Simulation summary

In experiments on NbC (NaCl type, Fm-3m) at ambient pressure, the bulk modulus is 311 GPa. PET-OMAD-S (machine-learned potential) predicts that rock salt NbC (at 6 GPa) has a bulk elastic modulus of 296 GPa.
PBEsol predicts that SrCdSi (P$\bar{6}$m2, no. 187) has a bulk elastic modulus of 48 GPa.
PBEsol predicts that AlBNP (P3m1, no. 156) has a bulk elastic modulus of 171 GPa.
PBE predicts that CdPb$_3$F$_8$ (Pm$\bar{3}$m, no. 221) has a bulk elastic modulus of 73 GPa.
In experiments on unstrained CdF2 (Fm-3m), the bulk modulus is 105.4 GPa (adiabatic). r2SCAN+rVV10 gives cubic CdF$_2$ (constrained to the HgF$_2$ lattice) a bulk elastic modulus of 75 GPa.
In experiments on GaP (zincblende, F-43m) at ambient pressure, the bulk modulus is 90 GPa (300 K). PBEsol predicts that GaP (at 1 GPa) has a bulk elastic modulus of 89 GPa.
r2SCAN gives IrCuAl$_3$ (P3m1, no. 156) a bulk elastic modulus of 145 GPa.
Measurements on ZnSe (zincblende, F-43m) at ambient pressure find a bulk modulus of 62.4 GPa. PBEsol gives ZnSe (at 4 GPa) a bulk elastic modulus of 83 GPa.
PET-OMAD-S (machine-learned potential) gives ordered Si$_{0.5}$Sn$_{0.5}$ (Imm2, no. 44) a bulk elastic modulus of 53 GPa.
PET-OMAD-S (machine-learned potential) predicts that MgCdZnTe$_3$ (P3m1, no. 156) has a bulk elastic modulus of 40 GPa.
Experimentally, Li3P (P63/mmc) has a bulk modulus of 30 GPa (hexagonal Na3As-type, powder, 300 K, XRD pressure-volume data). PBEsol predicts that hexagonal Li$_3$P (P6$_3$/mmc, no. 194) has a bulk elastic modulus of 41 GPa.
LDA gives ordered Cs$_{0.75}$Na$_{0.25}$I (Pm$\bar{3}$m, no. 221) a bulk elastic modulus of 14 GPa.
PET-OMAD-S (machine-learned potential) predicts that CaPb$_3$S$_4$ (Pm$\bar{3}$m, no. 221) has a bulk elastic modulus of 54 GPa.
As measured, Mg (P63/mmc) has a bulk modulus of 35.4 GPa (300 K). r2SCAN gives hcp Mg a bulk elastic modulus of 40 GPa.
As measured, LiF (Fm-3m) has a bulk modulus of 67.1 GPa. LDA gives LiF a bulk elastic modulus of 87 GPa.
r2SCAN predicts that Zr$_2$NbCN$_2$ (P3m1, no. 156) has a bulk elastic modulus of 267 GPa.
PBEsol gives ZnHgTe2 (P-4m2) a bulk elastic modulus of 46 GPa.
PBEsol gives NbSiC$_2$ (P$\bar{4}$m2, no. 115) a bulk elastic modulus of 209 GPa.
PBEsol gives HfRuPdSi$_2$ (I$\bar{4}$m2, no. 119) a bulk elastic modulus of 201 GPa.
Experiment gives BP (F-43m) at ambient pressure a bulk modulus of 173 GPa. PET-OMAD-S (machine-learned potential) predicts that wurtzite BP (P63mc) (at 8 GPa) has a bulk elastic modulus of 192 GPa.
PBEsol gives half-Heusler ZrNiGe a bulk elastic modulus of 152 GPa.
r2SCAN predicts that HfTaC$_2$ (P4/mmm, no. 123) has a bulk elastic modulus of 291 GPa.
PET-OMAD-S (machine-learned potential) predicts that YAl2Si2 (P-3m1) has a bulk elastic modulus of 80 GPa.
MACE-MPA-0 (machine-learned potential) predicts that WMoCSi (P3m1, no. 156) has a bulk elastic modulus of 232 GPa.
PET-OMAD-S (machine-learned potential) gives TaW$_2$ (Fmmm, no. 69) a bulk elastic modulus of 253 GPa.
SevenNet-0 (machine-learned potential) gives AgCuAl (F-43m) a bulk elastic modulus of 95 GPa.
MACE-MPA-0 (machine-learned potential) gives TiNb$_2$N$_3$ (P$\bar{6}$m2, no. 187) a bulk elastic modulus of 347 GPa.
PBEsol gives MoAl2 (P6/mmm) a bulk elastic modulus of 163 GPa.
PBEsol gives B$_2$NP (P$\bar{4}$m2, no. 115) a bulk elastic modulus of 232 GPa.
LDA predicts that Na$_2$LiY$_3$S$_6$ (C2/m, no. 12) has a bulk elastic modulus of 54 GPa.
PBEsol gives Na$_2$LiSb (P6$_3$mc, no. 186) a bulk elastic modulus of 20 GPa.
PET-OMAD-S (machine-learned potential) gives LaPd2Pb (P4/mmm) a bulk elastic modulus of 85 GPa.